First-principles data

With r2SCAN meta-GGA, we obtain for NaAgO2 (C2/c) a volume of 14.8 Å³/atom. With DFT (PBEsol), we obtain for Ir4In4AlB (C2/m) a volume of 16.6 Å³/atom. Calculations on SrRu2GeAs (I4mm) with MACE-MPA-0 (machine-learned potential) yield a volume of 19.9 Å³/atom. With r2SCAN meta-GGA, we obtain for LuYO4 (Cm) a volume of 12.5 Å³/atom. Calculations on CdZn2STe2 (I-4m2) with vdW-DF3-opt2 yield a volume of 27.3 Å³/atom. With PET-OMat-S (machine-learned potential), we obtain for CuRh3 (P4/mmm) a volume of 13.6 Å³/atom. Calculations on delafossite PdCoO2 (R-3m) with PET-OMat-S (machine-learned potential) yield a volume of 10.5 Å³/atom. Calculations on In4Al4NAs7 (R3m) (at 3 GPa) with HISS yield a volume of 22.6 Å³/atom. With HSE06 hybrid DFT, we obtain for CaNiS2 (Cmcm) a volume of 20.2 Å³/atom. With DFT (PBEsol), we obtain for AgInS2 (Pmn2_1) a volume of 24.1 Å³/atom. As measured, AgInS2 (R-3m) has a volume of 19.76 Å³/atom (diffraction). With DFT (PBEsol), we obtain for Zr3Li3Cu2 (P-62m) a volume of 18.1 Å³/atom. Calculations on LaScNi2 (Amm2) with DFT (PBEsol) yield a volume of 18.7 Å³/atom. With HSE06 hybrid DFT, we obtain for ReIr5 (Cmmm) (+3% biaxial strain in the (001) plane) a volume of 14.6 Å³/atom. Calculations on Mg2PtRhCu4 (I4/mmm) with r2SCAN+SOC yield a volume of 13.4 Å³/atom. Calculations on TlBiS2 (R3m) with PET-OMat-S (machine-learned potential) yield a volume of 28.1 Å³/atom. When TlBiS2 (R-3m) is measured, the volume is 26.59 Å³/atom (295 K, diffraction). Calculations on Ga3AlNSb2As (Pm) with HSE06 hybrid DFT yield a volume of 21.8 Å³/atom.